DFT results

crystal; space group; case; method; remark; result; measured
MoSbTi2; P4/mmm; -; MACE-MPA-0 (machine-learned potential); -; "elastic stiffness c44 32.42 GPa; ν_VRH 0.334; v_L (polycrystal) 5.002 km/s; transverse acoustic velocity v_T in polycrystalline form 2.499 km/s; elastic-constant Debye temperature T_D 324.0 K"; -
Bi2SnZn; I-42d; uniaxial strain ε = +1.5% along [001]; DFT-HSE06; -; calculated band gap 0.00 eV; -
Ag2Ba2Bi2S5Se; Pm; -; DFT-PBEsol; -; electron effective mass m* 0.34 m_e; -
CaLi2O4Ti; I-42m; -; sX-LDA; -; calculated band gap 6.47 eV; -
GaH2N; R3m; -; RS-DDH; -; calculated minimum vertical band gap 5.639 eV; -
TiAgF6; P-1; -; DFT-r2SCAN; -; "lattice parameter a 5.070 Å; unit cell dimension b 5.198 Å; cell parameter along the c axis 5.503 Å; density ρ 4.043 g/cm^3; ⟨d_NN⟩ 1.899 Å; distance from titanium to the closest atom in its first coordination shell 1.829 Å"; a = 5.16, b = 5.161, c = 5.675 Å (powder, on the paper's own axes)
Ba3MoO6; C2/m; +1.5% biaxial strain in the (001) plane; DFT-PBEsol; without LO-TO splitting; highest-frequency Γ mode without LO–TO splitting 742 1/cm; -
hexagonal tungsten carbide; P-6m2; uniaxial strain ε = +2.4% along [0001]; DFT-r2SCAN; without LO-TO splitting; highest-frequency Γ mode without LO–TO splitting 596 1/cm; -
AsIn3NSb; P3m1; uniaxial strain ε = +1% along [1-100]; DFT-r2SCAN; -; mean strain normal to the load axis -0.362 %; -
CdZr2Au3; P4/mmm; -; PET-OMAD-S (machine-learned potential); without LO-TO splitting; highest-frequency Γ mode without LO–TO splitting 167 1/cm; -
SSe3TiZr; P3m1; -; BEEF-vdW; -; enthalpy of formation -1.12 eV per atom; -
Ag2KNaSe2; P-3m1; -; PET-OMAD-S (machine-learned potential); without LO-TO splitting; highest-frequency Γ mode without LO–TO splitting 176 1/cm; -